DFT results

With HSE06 hybrid DFT, we obtain for Al substituting for Ga (site 6 of 8) in Ga8P7As (space group P3m1) (1 in 24) a calculated largest Eg near the Fermi energy of 1.888 eV and a calculated electronic gap between occupied and empty levels of 1.888 eV.

Calculations on As substituting for Te (site 2 of 3) in Cd4HgSe2Te3 (space group Cm) (1 in 9) with CAM-B3LYP yield a calculated largest Eg near the Fermi energy of 0.919 eV and a calculated electronic gap between occupied and empty levels of 0.000 eV.

With r2SCAN meta-GGA, we obtain for Mo substituting for Sn in stannite Cu2CdSnS4 (space group I-42m) (1 in 5) a calculated largest Eg near the Fermi energy of 0.396 eV and a calculated electronic gap between occupied and empty levels of 0.396 eV. Experiment gives undoped Cu2CdSnS4 (I-42m) a band gap of 1.41 eV.

Calculations on As substituting for Se in AgCd2GaSe4 (space group I-42m) (1 in 16) with CAM-B3LYP (remark: doubtful) yield a calculated largest Eg near the Fermi energy of 3.032 eV. In the lab, undoped AgCd2GaSe4 (phase not stated) shows a band gap of 1.7 eV (293 K, approximate value).

With r²SCANh, we obtain for the neutral In_Ga defect (site 2 of 3) in ordered In0.5Ga0.375Al0.125Sb (space group Pm) (32-atom simulation cell) a calculated largest Eg near the Fermi energy of 0.578 eV and a calculated electronic gap between occupied and empty levels of 0.578 eV.

With HSE06 hybrid DFT, we obtain for Pb6Sn2Se2AsTe5 (space group Cm) (two widely spaced dopants) a calculated largest Eg near the Fermi energy of 0.574 eV and a calculated electronic gap between occupied and empty levels of 0.000 eV.

With DFT-LDA, we obtain for a neutral Ga vacancy (site 1 of 2) in Ga3AlB4N8 (space group Cm) (32-atom cell) a calculated largest Eg near the Fermi energy of 2.139 eV and a calculated electronic gap between occupied and empty levels of 0.000 eV.

With r2SCAN meta-GGA, we obtain for the Cl_O defect (site 3 of 4) in Ag2CuAsO4 (space group P1) (on 1 of 16 sublattice sites) (remark: doubtful) a calculated largest Eg near the Fermi energy of 0.619 eV.

Calculations on the neutral V_Mo defect in TlAlMo2O8 (space group P-3m1) (36-atom simulation cell) with GW (G0W0 from r²SCAN) yield a calculated largest Eg near the Fermi energy of 2.930 eV and a calculated electronic gap between occupied and empty levels of 2.930 eV.

Calculations on the Cl_O defect in Na2LaO6I (space group R-3) (on 1 of 18 sublattice sites) with DSH yield a calculated largest Eg near the Fermi energy of 3.242 eV, a calculated electronic gap between occupied and empty levels of 3.242 eV, a M_tot per cell of 1 Bohr magnetons and a max. atomic spin moment ms of 0.197 Bohr magnetons.

Calculations on the neutral V_O defect (next to 1 Ni and 2 Pt) in a sheet of Pt3NiO8 (36-atom simulation cell) with BEEF-vdW yield a calculated largest Eg near the Fermi energy of 0.525 eV and a calculated electronic gap between occupied and empty levels of 0.525 eV.

Calculations on the Pd_Mg defect in MgO (on 1 of 27 sublattice sites) with HSE06 hybrid DFT yield a calculated largest Eg near the Fermi energy of 3.284 eV, a calculated electronic gap between occupied and empty levels of 3.284 eV, a M_tot per cell of 2 Bohr magnetons and a max. atomic spin moment ms of 1.361 Bohr magnetons. When undoped MgO (Fm-3m) is measured, the band gap is 7.8 eV.

With HSE06 hybrid DFT, we obtain for the neutral V_S defect (next to 1 Cd and 3 Zn) in ordered Cd0.4Zn0.6S0.4Te0.6 (space group R3m) (30-atom simulation cell) a calculated largest Eg near the Fermi energy of 1.824 eV and a calculated electronic gap between occupied and empty levels of 1.824 eV.

Calculations on ordered W0.25Mo0.75S0.5Te1.5 (space group Pmm2) with r²SCAN+rVV10 yield a calculated largest Eg near the Fermi energy of 0.653 eV and a calculated electronic gap between occupied and empty levels of 0.653 eV.

With HSE06 hybrid DFT, we obtain for the Al_Ge defect (site 2 of 3) in TiGe3O8 (space group Pmmm) (on 1 of 9 sublattice sites) a calculated largest Eg near the Fermi energy of 2.852 eV and a calculated electronic gap between occupied and empty levels of 0.000 eV.

With SCAN, we obtain for CsMg3CdAs3 (space group Pmm2) a calculated largest Eg near the Fermi energy of 1.430 eV and a calculated electronic gap between occupied and empty levels of 1.430 eV.

With HSE06 hybrid DFT, we obtain for Ga2O3 (space group R3m) a calculated largest Eg near the Fermi energy of 3.712 eV and a calculated electronic gap between occupied and empty levels of 3.712 eV. In the lab, Ga2O3 (C2/m) shows a band gap of 4.9 eV (direct).

With B1WC, we obtain for K2NiF4-type Ca2SiO4 a calculated largest Eg near the Fermi energy of 5.830 eV and a calculated electronic gap between occupied and empty levels of 5.830 eV.

Calculations on the Ag_Se defect in 2H β-GaSe (on 1 of 16 sublattice sites) with HSE06+D3(BJ) (remark: doubtful) yield a calculated largest Eg near the Fermi energy of 0.628 eV, a M_tot per cell of 0.500 Bohr magnetons and a max. atomic spin moment ms of 0.045 Bohr magnetons. Measurements on undoped GaSe (P63/mmc) find a band gap of 2.01 eV (295 K, photoluminescence peak).

With WC, we obtain for a free-standing 2D crystal of Hf2PtSe3Te3 a calculated largest Eg near the Fermi energy of 0.405 eV and a calculated electronic gap between occupied and empty levels of 0.405 eV.

Calculations on the Te_I defect in Na2ScO6I (space group R-3) (on 1 of 4 sublattice sites) with HSE06 hybrid DFT yield a calculated largest Eg near the Fermi energy of 3.984 eV and a calculated electronic gap between occupied and empty levels of 0.000 eV.

With HSE06 hybrid DFT, we obtain for the Si_S defect in alpha-GeS (doped with 6.25% silicon) (remark: doubtful) a calculated largest Eg near the Fermi energy of 0.662 eV. In the lab, undoped GeS (Pnma) shows a band gap of 1.8 eV (300 K).

With RS-DDH, we obtain for the neutral Tl_Br defect (next to 1 In, 2 Rb and 3 Tl) in RbTl2InBr4 (space group P2/m) (32-atom simulation cell) (remark: doubtful) a calculated largest Eg near the Fermi energy of 1.382 eV, a M_tot per cell of 2 Bohr magnetons and a max. atomic spin moment ms of 0.489 Bohr magnetons.

With DFT-LDA, we obtain for Ba2InTaO6 (space group Fm-3m) a calculated largest Eg near the Fermi energy of 4.234 eV and a calculated electronic gap between occupied and empty levels of 4.234 eV.